Simulation summary

* BeSc2P2Se in P-6m2, #187: DFT (PBEsol) hole mass (harmonic mean over directions) 0.311 m_e
* Sr2HfTiO6 in P4mm, #99: DFT (PBEsol) (remark: doubtful) electron effective mass 0.63 m_e
* ScAl2 in Fd-3m, #227, lattice fixed to that of YAl2: DFT (PBE) (remark: without LO-TO splitting) highest zone-center phonon 381 cm-1
* Ti3SiSe8 in C2/m, #12, -2.4% equibiaxial strain in (100): DFT (PBE) density of states within about 0.4 eV of the Fermi level 0.333 states/eV per atom
* Ag2MnF4 in Fmmm: DFT (PBEsol) formation energy -1.42 eV/atom
* Sc4GaN5 in C2/m, #12: DFT (PBE) hole mass (harmonic mean over directions) 0.439 m_e
* CSi3 in P-4m2, #115: GFN1-xTB (tight binding) shear modulus (Hill average) 67.12 GPa, Young's modulus (Hill average) 171.6 GPa, elastic constant C11 220.2 GPa, elastic constant C12 74.56 GPa, elastic constant C13 94.58 GPa, elastic constant C33 192.1 GPa
* β-GeTe: WC volume 26.3 Å³/atom [measured: volume 26.81 Å³/atom (diffraction)]
* HgZnBiI in P3m1: PBE+D3(BJ) calculated band gap 0.00 eV
* TlI in P63/mmc, #194: PET-OMAD-S (machine-learned potential) (remark: doubtful: it includes the strain energy of another functional's geometry) formation energy -0.64 eV/atom [measured: TlI (Cmcm): formation enthalpy -123.8 kJ/mol (298 K)]
* Sr2HfTaO6 in I4/m, #87: DFT (PBE) density of states within about 0.2 eV of the Fermi level 0.214 states/eV per atom
* Ga6AsSb5 in Cm, #8: DFT (PBE) formation energy -0.18 eV/atom
* RuAl in Pm-3m, #221, lattice fixed to that of CoAl: DFT (PBEsol) density of states within about 0.2 eV of the Fermi level 0.630 states/eV per atom, mean Fermi velocity 6.734 10⁵ m/s, shear modulus (Hill average) 185.3 GPa, Young's modulus (Hill average) 484.5 GPa, elastic constant C11 608.9 GPa, elastic constant C12 324.1 GPa [measured: unstrained RuAl (B2, Pm-3m): Young's modulus 267 GPa]
* H2CdGeO4 in Pm, #6, -1% equibiaxial strain in (001): MACE-MPA-0 (machine-learned potential) energy relative to the unstrained cell 1.223 meV/atom, mean in-plane stress, positive in tension -2.102 GPa
* Li8PbO6 in R-3, #148, uniaxial strain ∥ [0001]: -0.8%: SevenNet-0+D3(BJ) (machine-learned potential) volume 9.0 Å³/atom [measured: unstrained Li8PbO6 (R-3): volume 9.24 Å³/atom (diffraction)]
* diamond cubic Sn: DFT (r2SCAN) volume 35.4 Å³/atom [measured: volume 34.19 Å³/atom (diffraction)]
* NaTlTe2 in I-4m2: r2SCAN+rVV10 (remark: doubtful) density of states within about 0.2 eV of the Fermi level 0.334 states/eV per atom, mean Fermi velocity 9.859 10⁵ m/s
* La4BiSb3 in Pm-3m, #221, uniaxial strain ∥ [001]: -2.25%: r2SCAN+SOC energy relative to the unstrained cell 7.484 meV/atom, uniaxial stress, positive in tension -3.188 GPa
* SnSiO4 in P2, #3: SevenNet-l3i5 (machine-learned potential) shear modulus (Hill average) 17.48 GPa, Young's modulus (Hill average) 41.94 GPa, Poisson's ratio (Hill average) 0.200, longitudinal speed of sound in a polycrystal 3.560 km/s, transverse speed of sound in a polycrystal 2.180 km/s, elastic Debye temperature 285.2 K
* Te2V2O9 in Fdd2, #43: DFT (PBEsol) formation energy -1.78 eV/atom
* Ga3P2As in P3m1: DFT (PBEsol) (remark: doubtful) electron effective mass 0.09 m_e
* PbSi4C5 in I-4m2, #119: WC calculated band gap 0.81 eV
* TiO2 in P3221, #154, +1.2% equibiaxial strain in (11-20): DFT (PBEsol) electron effective mass 1.15 m_e [measured: unstrained TiO2 (anatase, I41/amd): electron mass 1 m_e (approximate)]
* 4H-SiC in P63mc: HSE06@PBE calculated smallest direct gap 4.415 eV [measured: SiC (cubic, F-43m): smallest direct gap 6.0 eV (300 K)]